We ran r2SCAN-L on RuN2 (Pnnm) (+1.5% uniaxial strain along [001]) and found that its calculated bandgap energy is 0.00 eV.
We ran PBEsol on intermetallic CaAg₂Zn₂ (I4/mmm) and found that its second-order elastic constant C33 is 103.5 GPa, its second-order elastic constant C44 is 26.98 GPa, its VRH Poisson's ratio is 0.374, its longitudinal wave velocity of the polycrystalline aggregate is 3.741 km s⁻¹, its isotropic aggregate V_S is 1.680 km s⁻¹ and its θ_D^el is 209.8 K.
We ran LDA on Ca₄AsP₁₁ (P1) (biaxial ε_∥ = -2%, (100) plane) and found that its calculated bandgap energy is 1.01 eV.
When the rubidium potassium gold arsenide RbKAuAs (Ama2) (pressure: 6 GPa) is calculated with PBEsol (remark: doubtful), the static dielectric constant κ is 12.7.
We ran rVV10 on the tantalum niobium selenide TaNb₃Se₂ (P4mm) (biaxial ε_∥ = -3%, (001) plane) (remark: without LO-TO splitting) and found that its maximum zone-center phonon frequency (no LO-TO splitting) is 242 cm⁻¹.
When intermetallic Zr₈Pt₂AgAu (I4/mmm) (biaxial ε_∥ = -1.6%, (100) plane) is calculated with r2SCAN, the lowest zone-center optical phonon frequency (negative if imaginary) is 37.62 cm⁻¹.
We ran SCAN on intermetallic HfAg₂Zn (Fm3̄m) and found that its mean density of states in a window of roughly ±0.2 eV centred on E_F is 0.337 states/eV per atom and its average band velocity magnitude at E_F is 6.700 10⁵ m/s.
We ran r2SCAN on BeHgZnTe3 (Imm2) and found that its orientationally averaged effective hole mass (harmonic average) is 0.208 m0.
When the barium copper oxide Ba₂CuO₃ (Immm) (biaxial ε_∥ = +1.5%, (001) plane) is calculated with OFR2, the mean density of states in a window of roughly ±0.2 eV centred on E_F is 0.117 states/eV per atom.
We ran rev-vdW-DF2 on AlS (R-3m) (remark: doubtful: two programs disagree under rev-vdW-DF2) and found that its c-axis lattice thermal conductivity at 300 K is 2.740 W m⁻¹ K⁻¹.
We ran PBEsol on Sn5GeSi3C3 (Cm) (+2% biaxial strain in the (010) plane) (remark: without LO-TO splitting) and found that its maximum zone-center phonon frequency (no LO-TO splitting) is 547 cm⁻¹.
When Rb2NaZnF6 (Fm-3m) is calculated with HSE06, the lowest zone-center optical phonon frequency (negative if imaginary) is -264.1 cm⁻¹.
When the lithium copper antimonide LiCu₂Sb₂ (I4/mmm) is calculated with PBEsol, the mean density of states in a window of roughly ±0.2 eV centred on E_F is 0.242 states/eV per atom.
We ran PBEsol on AuLiCuPSe₄ (I4̄) (remark: without LO-TO splitting) and found that its maximum zone-center phonon frequency (no LO-TO splitting) is 377 cm⁻¹.
When MgTe (magnesium telluride) (R3̄m) is calculated with r2SCAN+rVV10, the volume per atom is 33.1 A^3/atom. In the lab, MgTe (P63mc) shows a volume of 33.00 Å³/atom (diffraction).
When zinc-blende SiGe (F-43m) is calculated with rSCAN, the calculated bandgap energy is 0.78 eV. In experiments on Si0.5Ge0.5 (alloy, amorphous), the optical gap is 1.43 eV (film, hydrogenated a-Si,Ge:H, about 50 at.% Ge, magnetron sputtered, Tauc plot).